Simulation summary

We ran r²SCAN on Ac1 Al1 O6 W1 [P3̄1c] and found that its energy above the hull (EAH) is 42 meV/atom, its cohesion energy is 6.66 eV per atom, its theoretical density is 7.37 g/cm3 and its SOC-corrected formation energy is -3.084 eV per atom.
We ran r²SCAN on Mg2As [I4/mmm] and found that its average atomic basin volume of magnesium from Bader analysis is 6.6 Å³ and its average atomic basin volume of arsenic from Bader analysis is 40.6 Å³.
We ran r2SCAN+rVV10 shifted to the HSE06 gap on Na3BiCl6 [R-3] and found that its n∞ is 1.79, its ε∞ is 3.21, its index of refraction at 589 nm is 1.84, its zero-frequency electronic birefringence Δn(0) is 0.042, its Δn at 589 nm is 0.046 and its Abbe no. is 23.
We ran r²SCAN on Al1 In2 Pt2 Rh1 Zr3 [Amm2] and found that its average imaginary part of the interband relative permittivity (800–2500 nm) is 23.
When O7 P2 Rb1 Ti1 [P2₁/c] is calculated with r2SCAN+U, the B/G ratio is 1.48, the longitudinal speed of sound is 5.66 km/s, the S-wave velocity VS is 3.37 km/s, the Debye sound velocity vD is 3.73 km/s, the Debye temperature (ΘD) is 459 K and the κph,min is 1.2 W/m·K.
When C₄H₁₈CaCl₂O₈ [C2/c] is calculated with HSE, the computed min. direct gap is 6.96 eV and the computed band gap with SOC is 6.92 eV.
When Br1 Cl5 Cs2 Th1 [I4mm] is calculated with r2SCAN+rVV10, the ⟨q_Bader⟩(Cs) is 0.88 e, the ⟨q_Bader⟩(Th) is 2.55 e, the ⟨q_Bader⟩(Br) is -0.69 e and the ⟨q_Bader⟩(Cl) is -0.73 e.
When Se2 Ta1 [Pm] is calculated with r2SCAN+rVV10, the B/G ratio is 1.59, the longitudinal speed of sound is 3.21 km/s, the S-wave velocity VS is 1.88 km/s, the Debye sound velocity vD is 2.08 km/s, the Debye temperature (ΘD) is 220 K and the κph,min is 0.49 W/m·K. As measured, Se2 Ta1 (1T, commensurate CDW (star-of-David), triclinic AC stacking, P-1) has a Debye temperature of 206 K (single crystal, calorimetric, specific heat).
We ran r²SCAN on Ni9 Ta2 Zn1 [P4/mmm] and found that its real dielectric function ε1(633 nm) is 4.8 and its imaginary part of the dielectric constant at a wavelength of 633 nm is 35.
We ran r2SCAN+rVV10 on Ag1 Te2 Y1 [P3m1] and found that its elastic stiffness constant C11 is 75.8 GPa, its elastic stiffness constant C12 is 38.6 GPa, its elastic stiffness constant C13 is 37.2 GPa, its elastic stiffness constant C33 is 68.2 GPa, its elastic stiffness constant C44 is 7.6 GPa and its elastic stiffness constant C14 is 1.0 GPa.
We ran r²SCAN on Al2 F7 Fr1 [P2/m] and found that its shortest Al–F bond length is 1.71 Å and its shortest Fr–F bond length is 3.03 Å.
We ran r²SCAN on Fe1 Ga1 Ir1 Ta1 [F4̄3m] and found that its Ga 4s electron count per atom (filled states) is 1.1, its DOS-weighted average of E − EF over occupied Ga 4s states is -8.09 eV, its Ga 4p electron count per atom (filled states) is 2.6 and its DOS-weighted average of E − EF over occupied Ga 4p states is -4.25 eV.
When Br8 Ga1 Np1 Sn2 [P2/m] is calculated with r2SCAN+rVV10, the electron effective mass for density of states calculations is 9.2 mₑ, the Nc at room temperature is 7e+20 per cm³, the energy separation to the next conduction band of the same spin is 0.08 eV, the effective hole mass is 8.3 mₑ, the valence-band density-of-states effective mass is 7.2 mₑ and the valence-band effective DOS at room temperature is 4.8e+20 per cm³.
When Ag1 F4 Rh1 [Cmmm] is calculated with r2SCAN with spin–orbit coupling, the valence-band spin splitting is 0.00 meV, the linear-in-k valence-band spin-splitting parameter is 0.00 eV Å, the spin-orbit-induced spin splitting in the conduction band is 0.00 meV and the conduction-band spin-splitting coefficient α is 0.00 eV Å.
When Ba6Co25S27 [P-1] is calculated with r2SCAN shifted to the HSE06 gap, the n∞ is 3.61, the ε∞ is 13.0, the index of refraction at 589 nm is 3.13, the zero-frequency electronic birefringence Δn(0) is 0.148, the Δn at 589 nm is 0.398 and the photon energy hν at the 1 per micron onset of direct absorption is 1.00 eV.
We ran r2SCAN+U on As2 Mn1 O8 Zn2 [P1̄] and found that its elastic stiffness constant C44 is 43.0 GPa, its elastic stiffness constant C55 is 29.5 GPa, its elastic stiffness constant C66 is 56.5 GPa, its elastic stiffness constant C14 is -8.8 GPa, its elastic stiffness constant C15 is 31.3 GPa and its elastic stiffness constant C16 is 6.0 GPa.